Calculated properties

[GGA-PBE] chromium silicide (CrSi) (P63/mmc, no. 194): density = 3.821 g cm⁻³, average nearest-neighbour interatomic distance = 2.330 Å, lattice parameter a = 4.153 Å, lattice constant c = 4.660 Å, smallest separation between any chromium atom and another atom = 2.330 Å [experiment: CrSi (P213): density = 5.43 g/cm³ (pycnometry)]
[GGA-PBEsol] Sr-Pd compound SrPd5 (P6/mmm, no. 191): density = 9.468 g cm⁻³, average nearest-neighbour interatomic distance = 2.747 Å, lattice parameter a = 5.356 Å, lattice constant c = 4.375 Å, average distance from the Pd site to the atoms in its nearest-neighbour shell = 2.678 Å [experiment: density = 9.266 g/cm³ (Cu5Ca type), a = 5.41, c = 4.42 Å (quoted from Pearson's handbooks)]
[GGA-PBEsol] Ir-Co-Al compound IrCoAl2 (P21, no. 4): density = 9.776 g cm⁻³, average nearest-neighbour interatomic distance = 2.416 Å, lattice parameter a = 4.681 Å, lattice parameter b = 4.716 Å, lattice constant c = 4.695 Å, angle β between the conventional lattice vectors a and c = 90.38 degrees
[GGA-PBEsol] β-AgBiSe2: density = 8.296 g cm⁻³, average nearest-neighbour interatomic distance = 2.843 Å, lattice parameter a = 4.133 Å, lattice constant c = 19.27 Å, ⟨d⟩ from the Bi site to its 6 NNs = 2.950 Å [experiment: a = 4.165, c = 19.793 Å (diffraction); AgBiSe2 (P-3m1): density = 7.95 g/cm³ (300 K, X-ray density)]
[GGA-PBEsol] MgSn2ZnO4 (Pm): density = 5.618 g cm⁻³, average nearest-neighbour interatomic distance = 2.060 Å, lattice parameter a = 5.226 Å, lattice parameter b = 3.305 Å, lattice constant c = 6.691 Å, angle β between the conventional lattice vectors a and c = 90.51 degrees
[GGA-PBE] Co-Ag-Sn compound Co2AgSn (Fm-3m, no. 225) (remark: not the ground state): density = 9.736 g cm⁻³, average nearest-neighbour interatomic distance = 2.672 Å, lattice parameter a = 6.171 Å, ⟨d⟩ from the Co site to its 8 NNs = 2.672 Å
[rev-vdW-DF2] cadmium zinc oxide (CdZnO2) (P4/mmm, no. 123): density = 7.096 g cm⁻³, average nearest-neighbour interatomic distance = 2.122 Å, lattice parameter a = 3.976 Å, lattice constant c = 3.105 Å, ⟨d⟩ from the Zn site to its 4 NNs = 1.988 Å
[GGA-PBE] hafnium zirconium selenide (Hf2ZrSe6) (Immm, no. 71): density = 7.238 g cm⁻³, average nearest-neighbour interatomic distance = 2.793 Å, lattice parameter a = 4.351 Å, lattice parameter b = 6.624 Å, lattice constant c = 14.68 Å, ⟨d⟩ from the Se site to its 4 NNs = 2.847 Å
[GGA-PBE] niobium tin sulfide (Nb3SnS8) (P-4m2, no. 115): density = 4.578 g cm⁻³, average nearest-neighbour interatomic distance = 2.497 Å, lattice parameter a = 4.293 Å, lattice constant c = 12.87 Å, ⟨d⟩ from the Nb site to its 4 NNs = 2.468 Å
[GGA-PBE] Fe3PdN (Pm-3m), -2.4% biaxial strain in the (001) plane: density = 8.566 g cm⁻³, average nearest-neighbour interatomic distance = 2.056 Å, shortest N nearest-neighbour distance = 1.883 Å, largest N–ligand distance in the first coordination shell = 1.968 Å, relative change in the (001) interplanar spacing = 2.035 %
[GGA-PBEsol] hafnium titanium nitride (HfTiN2) (P-6m2, no. 187): density = 10.19 g cm⁻³, average nearest-neighbour interatomic distance = 2.167 Å, lattice parameter a = 3.028 Å, lattice constant c = 5.221 Å, ⟨d⟩ from the Ti site to its 6 NNs = 2.153 Å
[GGA-PBE] Br1 Li1 Ni1 O6 (P312, no. 149): density = 4.152 g cm⁻³, average nearest-neighbour interatomic distance = 1.874 Å, lattice parameter a = 4.829 Å, lattice constant c = 4.783 Å
[GGA-PBE] As3 Ga4 P1 (I-42m, no. 121): density = 4.830 g cm⁻³, average nearest-neighbour interatomic distance = 2.433 Å, lattice parameter a = 5.686 Å, lattice constant c = 11.37 Å, ⟨d⟩ from the Ga site to its 4 NNs = 2.462 Å
[r2SCAN+rVV10] Zr3Si4C3Ge4 (R3m): density = 4.955 g cm⁻³, average nearest-neighbour interatomic distance = 2.190 Å, lattice parameter a = 3.309 Å, lattice constant c = 75.57 Å, average distance from the Zr site to the atoms in its nearest-neighbour shell = 2.852 Å
[GGA-PBE] cesium thallium iodide (CsTlI3) (Pm-3m, no. 221): density = 4.802 g cm⁻³, average nearest-neighbour interatomic distance = 3.403 Å, lattice parameter a = 6.285 Å, ⟨d⟩ from the I site to its 2 NNs = 3.143 Å
[GGA-PBE] ThCr2Si2-type LaCo2Si2 (I4/mmm): density = 6.447 g cm⁻³, average nearest-neighbour interatomic distance = 2.464 Å, lattice parameter a = 3.975 Å, lattice constant c = 10.20 Å, ⟨d⟩ from the Co site to its 4 NNs = 2.295 Å [experiment: a = 4.018, c = 10.08 Å (diffraction)]
[GGA-PBE] HfNbC2 (C2/c): density = 10.35 g cm⁻³, average nearest-neighbour interatomic distance = 2.265 Å, lattice parameter a = 6.449 Å, lattice parameter b = 12.88 Å, lattice constant c = 5.586 Å, angle β between the conventional lattice vectors a and c = 125.2 degrees
[GGA-PBE] niobium silicide (Nb2Si) (Fm-3m, no. 225): density = 6.402 g cm⁻³, average nearest-neighbour interatomic distance = 2.622 Å, lattice parameter a = 6.054 Å, ⟨d⟩ from the Nb site to its 3 NNs = 2.622 Å
[LDA] MgTe (F-43m): density = 3.881 g cm⁻³, average nearest-neighbour interatomic distance = 2.764 Å, lattice parameter a = 6.382 Å, ⟨d⟩ from the Te site to its 4 NNs = 2.764 Å [experiment: a = 6.42 Å (zincblende); MgTe (wurtzite, P63mc): density = 3.85 g/cm³]
[GGA-PBE] titanium nitride (TiN) (P63/mmc, no. 194): density = 5.349 g cm⁻³, average nearest-neighbour interatomic distance = 2.128 Å, lattice parameter a = 2.942 Å, lattice constant c = 5.126 Å, ⟨d⟩ from the Ti site to its 6 NNs = 2.128 Å [experiment: TiN (cubic, Fm-3m): density = 5.39 g/cm³ (298 K, from lattice constants)]
[GGA-PBEsol] Co-Au-Pd-Zn compound Co3Au3PdZn (P4mm, no. 99): density = 14.06 g cm⁻³, average nearest-neighbour interatomic distance = 2.648 Å, lattice parameter a = 2.747 Å, ⟨d⟩ from the Au site to its 12 NNs = 2.713 Å
[PBE+D3(BJ)] aluminum gallium nitride (AlGaN2) (P-6m2, no. 187): density = 3.429 g cm⁻³, average nearest-neighbour interatomic distance = 1.824 Å, lattice parameter a = 3.160 Å, lattice constant c = 6.987 Å, ⟨d⟩ from the Ga site to its 3 NNs = 1.824 Å
[GGA-PBEsol] strontium titanium niobium oxide (Sr2TiNbO6) (P4/mmm, no. 123): density = 5.501 g cm⁻³, average nearest-neighbour interatomic distance = 2.124 Å, lattice parameter a = 3.963 Å, lattice constant c = 7.919 Å, ⟨d⟩ from the Sr site to its 12 NNs = 2.803 Å
[GGA-PBEsol] hexagonal GeO2: density = 4.251 g cm⁻³, average nearest-neighbour interatomic distance = 1.754 Å, lattice parameter a = 4.987 Å, lattice constant c = 5.692 Å, smallest separation between any germanium atom and another atom = 1.754 Å [experiment: density = 4.228 g/cm³ (hexagonal, α-quartz type), a = 4.987, c = 5.652 Å (α-quartz type, 299 K)]
[GGA-PBEsol] barium tin titanium oxide (Ba2SnTiO6) (P4/mmm, no. 123): density = 6.689 g cm⁻³, average nearest-neighbour interatomic distance = 2.163 Å, lattice parameter a = 4.062 Å, lattice constant c = 8.084 Å, ⟨d⟩ from the Sn site to its 6 NNs = 2.054 Å
[GGA-PBEsol] Y-Pb compound YPb2 (P6/mmm, no. 191): density = 9.697 g cm⁻³, average nearest-neighbour interatomic distance = 3.217 Å, lattice parameter a = 5.380 Å, lattice constant c = 3.439 Å, ⟨d⟩ from the Pb site to its 3 NNs = 3.106 Å
[GGA-PBEsol] palladium bismuth telluride (Pd3Bi2Te2) (R-3m, no. 166): density = 10.59 g cm⁻³, average nearest-neighbour interatomic distance = 2.734 Å, lattice parameter a = 5.920 Å, lattice constant c = 15.38 Å, ⟨d⟩ from the Te site to its 3 NNs = 2.619 Å
[GGA-PBEsol] InGaCdO4 (R3m): density = 6.692 g cm⁻³, average nearest-neighbour interatomic distance = 2.040 Å, lattice parameter a = 3.383 Å, lattice constant c = 27.11 Å, ⟨d⟩ from the Cd site to its 4 NNs = 2.159 Å
[GGA-PBE] gallium phosphide (GaP): density = 4.002 g cm⁻³, average nearest-neighbour interatomic distance = 2.385 Å, lattice parameter a = 5.508 Å, ⟨d⟩ from the P site to its 4 NNs = 2.385 Å [experiment: density = 4.13 g/cm³ (zincblende, 300 K), a = 5.45 Å (300 K)]
[r²SCAN] Hf-Mo compound HfMo2 (Fd-3m, no. 227), uniaxially strained by +0.5% along [110]: density = 11.44 g cm⁻³, average nearest-neighbour interatomic distance = 2.818 Å, shortest Hf nearest-neighbour distance = 3.121 Å, largest Hf–ligand distance in the first coordination shell = 3.275 Å, strain averaged over the two transverse directions = -0.168 % [experiment: unstrained HfMo2 (phase not stated): density = 11.5 g/cm³ (approximate)]
[r²SCAN] tin hafnium titanium oxide (Sn2HfTiO6) (I4mm, no. 107): density = 6.786 g cm⁻³, average nearest-neighbour interatomic distance = 1.993 Å, lattice parameter a = 5.523 Å, lattice constant c = 8.980 Å, ⟨d⟩ from the Sn site to its 4 NNs = 2.373 Å
[GGA-PBEsol] rubidium yttrium sulfide (RbYS2) (R-3m, no. 166): density = 3.745 g cm⁻³, average nearest-neighbour interatomic distance = 2.877 Å, lattice parameter a = 4.019 Å, lattice constant c = 22.68 Å, ⟨d⟩ from the Rb site to its 6 NNs = 3.278 Å [experiment: a = 4.044 Å (X-ray diffraction)]